Computed values

2H-WSe2 (P63/mmc), +2% biaxial strain in the (0001) plane, other dimensions held; r²SCAN+rVV10; calculated minimum vertical band gap: 1.386 eV [lab value: unstrained WSe2 (P63/mmc): smallest direct gap 1.62 eV (spectroscopic ellipsometry)]
ZrTaTi2Si4 (Cmmm); PET-OMAD-S (machine-learned potential); lowest zone-center optical phonon frequency (negative if imaginary): 61.15 cm^-1
rhombohedral Li4Au2GePb (No. 160); PBEsol+D3(BJ); density of electronic states g(E) within roughly 0.2 eV on either side of the Fermi level: 0.257 states/eV per atom
tetragonal Zr2GeSiO8 (No. 119); PBE; formation energy per atom: -2.84 eV/atom